{"compound": "Heusler NbCo2Al", "system": "(001) in-plane biaxial strain of +0.8%", "method": "PBEsol", "mean atomic volume [Å^3/atom]": 12.9}
{"compound": "rhombohedral Ag1 Au1 Cl6", "space_group": "R-3, no. 148", "system": "(0001) in-plane biaxial strain of -1.5%", "method": "DD-PBE0", "remark": "doubtful: the step to a band edge, which was taken from another method's bands, may not hold here", "theoretical minimum direct band gap [eV]": 1.318}
{"compound": "Sc3RuAg2", "space_group": "P4/mmm", "method": "PBEsol", "E_form [eV per atom]": -0.43}
{"compound": "HgZn2SSe2", "space_group": "Cm", "method": "HSEsol", "theoretical Eg [eV]": 1.32}
{"compound": "monoclinic Cd1 Li2 S1 Se1 Si1 Te2", "space_group": "Cm, no. 8", "method": "HISS", "remark": "doubtful: it includes the strain energy of another functional's geometry", "ΔE_mix vs. Fmm2 Li2CdSiSe2Te2 and Fmm2 Li2CdSiS2Te2 [meV atom⁻¹]": -1.330}
{"compound": "In3WTe2", "space_group": "I4/mmm", "method": "HSE06", "mean atomic volume [Å^3/atom]": 29.1}
{"compound": "monoclinic C1 N2 Ta2 V1", "space_group": "Cm, no. 8", "system": "same cell size and shape as Ta2NbCN2", "method": "PBEsol", "electronic density of states near the Fermi level (within about 0.2 eV) [states/eV per atom]": 0.589, "product of resistivity and electron mean free path, averaged over directions [10⁻¹⁶ Ω m²]": 13.32}
{"compound": "monoclinic SrTeO4 (strontium tellurate)", "space_group": "P2/c, no. 13", "method": "HSE06+BSE", "binding energy of the first direct exciton [eV]": 1.008}
{"compound": "FeRh3Al2", "space_group": "P4/mmm", "system": "+3% uniaxial strain along [100], other dimensions held", "method": "PBEsol", "electronic density of states near the Fermi level (within about 0.2 eV) [states/eV per atom]": 0.553, "spin polarisation near the Fermi level [%]": -62.31, "largest single-site spin moment (m_max) [Bohr magnetons]": 3.209, "energy relative to the unstrained structure [meV atom⁻¹]": 10.35, "uniaxial tensile stress (negative in compression) [GPa]": 7.881}
{"compound": "Sr2SiO4", "space_group": "I4/mmm", "method": "r²SCAN", "remark": "without LO-TO splitting", "ω_max(Γ) [cm-1]": 622}
{"compound": "geikielite (magnesium titanium trioxide)", "system": "(11-20) in-plane biaxial strain of +2%", "method": "PET-OMat-S+D3(BJ) (machine-learned potential)", "mean atomic volume [Å^3/atom]": 10.6, "experiment": "unstrained MgTiO3 (R-3): volume = 10.25 Å³/atom (diffraction)"}
{"compound": "rhombohedral F6 In1 Ni1", "space_group": "R-3, no. 148", "system": "under uniaxial strain of +1.5% in the [0001] direction", "method": "r²SCAN", "mean atomic volume [Å^3/atom]": 12.8}
{"compound": "monoclinic Br1 I2 Sc1", "space_group": "Cm, no. 8", "method": "LDA", "theoretical Eg [eV]": 2.28}
{"compound": "hexagonal As1 Li1 Sr1", "space_group": "P-6m2, no. 187", "method": "PBEsol+D3", "E_form [eV per atom]": -0.99}
{"compound": "hexagonal N6 Nb1 Ta5", "space_group": "P-62m, no. 189", "method": "r²SCAN", "electronic density of states near the Fermi level (within about 0.4 eV) [states/eV per atom]": 0.166, "Γ-point frequency of the computational cell's topmost phonon branch [cm-1]": 678.9, "ΔE_mix vs. P63/mmc NbN and P63/mmc TaN [meV atom⁻¹]": -2.970}
{"compound": "tetragonal Ge1 P1 Pd2 Sr1", "space_group": "I4mm, no. 107", "method": "AM05", "mean atomic volume [Å^3/atom]": 18.3}
{"compound": "Zn6HgS6Se", "space_group": "R3m", "method": "r²SCAN", "cell length a [angstrom]": 3.881, "unit cell dimension c [angstrom]": 67.09, "crystal density [g/cm3]": 4.920, "⟨dNN⟩ [angstrom]": 2.347}
{"compound": "tetragonal Sr3Al2O6 (tristrontium aluminate)", "space_group": "I4/mmm, no. 139", "system": "(001) in-plane biaxial strain of -0.8%", "method": "r²SCAN", "lowest optical-branch frequency at the BZ center (negative for an imaginary mode) [cm-1]": 96.00, "orientation-averaged phonon thermal conductivity at 300 K [W/(m·K)]": 9.724, "κL perpendicular to c at 300 K [W/(m·K)]": 11.16, "phonon thermal conductivity along the c-axis at 300 K [W/(m·K)]": 6.848, "mean phonon thermal conductivity κph at 300 K, excluding phonon-isotope scattering [W/(m·K)]": 9.758}
{"compound": "trigonal Hf1 Mo1 S2 Te2", "space_group": "P3m1, no. 156", "method": "r2SCAN+rVV10", "lowest optical-branch frequency at the BZ center (negative for an imaginary mode) [cm-1]": 21.37}
{"compound": "trigonal Cu1 I1 O6 Sr1", "space_group": "P312, no. 149", "system": "under uniaxial strain of +1.5% in the [1-100] direction, other dimensions fixed", "method": "HSE06", "remark": "doubtful: two programs disagree under PBEsol", "total magnetic moment per atom [μ_B/atom]": 0.22}
{"compound": "rhombohedral Al6 As3 Ga1 P4", "space_group": "R3m, no. 160", "system": "(11-20) in-plane biaxial strain of +2%", "method": "GFN1-xTB (tight binding)", "mean atomic volume [Å^3/atom]": 22.2}
{"compound": "hexagonal Au1 Ba2 P2 Pd1", "space_group": "P-6m2, no. 187", "system": "at a pressure of 4 GPa", "method": "MS-PBEl", "theoretical Eg [eV]": 0.00}
{"compound": "rhombohedral Ag2 Bi1 Cl6 K1", "space_group": "R-3, no. 148", "method": "r²SCAN", "ε(0)": 9.2}
{"compound": "Fe7Pd", "space_group": "R-3m", "method": "PBEsol+DMFT", "largest long-lived d-shell local moment in the paramagnetic state [Bohr magnetons]": 2.383, "highest instantaneous on-site magnetic moment of the d electrons [Bohr magnetons]": 2.665}
{"compound": "orthorhombic Ga3 In1 N4", "space_group": "Pmm2, no. 25", "system": "at a pressure of 8 GPa", "method": "r²SCAN", "mean atomic volume [Å^3/atom]": 11.9}
{"compound": "tetragonal C2 Si1 Ti1", "space_group": "P-4m2, no. 115", "method": "PBEsol", "E_form [eV per atom]": -0.12}
{"compound": "orthorhombic Cs1 Te3 V1", "space_group": "C2221, no. 20", "system": "same cell size and shape as CsVSe3", "method": "r²SCAN", "⟨dNN⟩ [angstrom]": 2.727, "average first-shell bond length around the Te site [angstrom]": 2.557}
{"compound": "Sr4PbTe5", "space_group": "I4/m", "method": "SevenNet-l3i5 (machine-learned potential)", "E_form [eV per atom]": -1.49}
{"compound": "CaMg2AsSb", "space_group": "P3m1", "method": "r2SCANh", "theoretical minimum direct band gap [eV]": 2.004}
{"compound": "PtNiSi2", "space_group": "P4mm", "method": "PBEsol", "mean atomic volume [Å^3/atom]": 12.9}
{"compound": "L10 TiGa", "method": "PET-MAD-S 1.6 (machine-learned potential)", "mean atomic volume [Å^3/atom]": 15.5}
{"compound": "hexagonal Li1 Lu1 Zn1", "space_group": "P-62m, no. 189", "method": "HISS", "mean atomic volume [Å^3/atom]": 20.8}